{"compound": "MgIn2SiSe6", "space_group": "#148", "method": "vdW-DF3-opt1", "DOS near E_F (about ±0.2 eV) [states/eV per atom]": 0.101}
{"compound": "NbTiPt6", "space_group": "#123", "method": "MACE-MPA-0 (machine-learned potential)", "Hill shear modulus [GPa]": 97.26, "polycrystalline Young's modulus (Hill) [GPa]": 258.0, "c11 [GPa]": 357.6, "c12 [GPa]": 193.0, "c13 [GPa]": 193.1, "c33 [GPa]": 353.9}
{"compound": "Ni3CoInBi", "space_group": "#187", "method": "LDA", "calculated band gap [eV]": 0.00}
{"compound": "PrNi5", "space_group": "P6/mmm", "system": "+2.4% biaxial strain in the (0001) plane", "method": "CHGNet 0.3.0 (machine-learned potential)", "volume per atom [A^3/atom]": 14.4, "expt.": "unstrained PrNi5 (P6/mmm): volume = 14.17 Å³/atom (diffraction)"}
{"compound": "Ni3Fe", "space_group": "#194", "method": "HSE06", "volume per atom [A^3/atom]": 11.2, "expt.": "Ni3Fe (Pm-3m): volume = 11.14 Å³/atom (diffraction)"}
{"compound": "Pb2CdSnTe4", "space_group": "#74", "system": "Imma configuration, 62% heteroatomic pairs", "method": "r2SCAN", "ΔE_f [eV per atom]": -0.41}
{"compound": "Cr3Ir", "space_group": "Pm-3n", "system": "at 5 GPa", "method": "MS2", "volume per atom [A^3/atom]": 11.8, "expt.": "Cr3Ir (Pm-3n) at ambient pressure: volume = 12.85 Å³/atom (diffraction)"}
{"compound": "MgIn7La4Pt2Li2", "space_group": "#1", "method": "r2SCAN", "DOS near E_F (about ±0.4 eV) [states/eV per atom]": 0.594}
{"compound": "ScMn2Ge4", "space_group": "#139", "method": "r2SCAN", "DOS near E_F (about ±0.2 eV) [states/eV per atom]": 0.481, "spin polarization near the Fermi level [%]": -24.86, "maximum local spin moment [μB]": 3.620}
{"compound": "Hf3Ta2WN6", "space_group": "#156", "system": "+1.5% uniaxial strain parallel to [11-20]", "method": "r2SCAN", "lattice parameter a [Å]": 3.008, "c-axis lattice parameter [Å]": 16.73, "density [g cm⁻³]": 14.62, "average nearest-neighbor distance [Å]": 2.194, "shortest bond length from N to its first coordination sphere [Å]": 2.165, "longest center-to-vertex distance in the N coordination polyhedron [Å]": 2.337}
{"compound": "PdSnS", "space_group": "Pca21", "method": "PBEsol", "Hill shear modulus [GPa]": 49.74, "polycrystalline Young's modulus (Hill) [GPa]": 130.1, "Hill-averaged Poisson ratio": 0.307, "longitudinal wave speed c_L in a polycrystal [km s⁻¹]": 4.888, "v_t (polycrystal) [km s⁻¹]": 2.577, "elastic Debye temperature θ_D [K]": 321.4}
{"compound": "KBiCl6", "space_group": "#166", "method": "PET-OMat-S (machine-learned potential)", "volume per atom [A^3/atom]": 35.7}
{"compound": "Cd5HgS5Se", "space_group": "#8", "method": "r2SCAN", "ΔE_f [eV per atom]": -0.69}
{"compound": "BGa3Al3Sb7", "space_group": "R3m", "method": "r2SCAN", "ΔE_f [eV per atom]": -0.08}
{"compound": "Co2NiGa", "space_group": "#123", "method": "MS-B86bl", "total magnetic moment per atom [μ_B/atom]": 0.78}
{"compound": "TiCu3Al", "space_group": "#63", "method": "r2SCAN", "elastic Debye temperature θ_D [K]": 432.5}
{"compound": "SrZn3Ga", "space_group": "I4mm", "method": "PET-OMAD-S (machine-learned potential)", "volume per atom [A^3/atom]": 19.6}
{"compound": "TiCoNiAl", "space_group": "#129", "method": "PBEsol", "volume per atom [A^3/atom]": 12.3}
{"compound": "Ru3Ge", "space_group": "#225", "method": "PBEsol", "calculated band gap [eV]": 0.00}
{"compound": "Cd6MgZnS6Se2", "space_group": "Fmm2", "method": "PBEsol", "electron effective mass [mₑ]": 0.12}
{"compound": "ordered Mg0.625Zn0.375S", "space_group": "#6", "method": "TM", "remark": "doubtful: it includes the strain energy of another functional's geometry", "ΔE_f [eV per atom]": -1.20}
{"compound": "ordered Ir3Sn0.5Ge0.5", "space_group": "#121", "method": "LDA", "DOS near E_F (about ±0.4 eV) [states/eV per atom]": 0.720}
{"compound": "Co", "space_group": "#63", "system": "spin-polarized, FM", "method": "HSE12", "DOS near E_F (about ±0.4 eV) [states/eV per atom]": 0.179, "spin polarization near the Fermi level [%]": 1.61, "maximum local spin moment [μB]": 2.125, "expt.": "Co (phase not stated): ordered moment = 1.71 μB (for Co, spin moment, 3d plus 4s, neutron diffraction)"}
{"compound": "ZrPtSi", "space_group": "Pnma", "system": "+2.4% uniaxial strain along [100]", "method": "MACE-MPA-0 (machine-learned potential)", "volume per atom [A^3/atom]": 16.7, "expt.": "unstrained ZrPtSi (Pnma): volume = 16.17 Å³/atom (295 K, diffraction)"}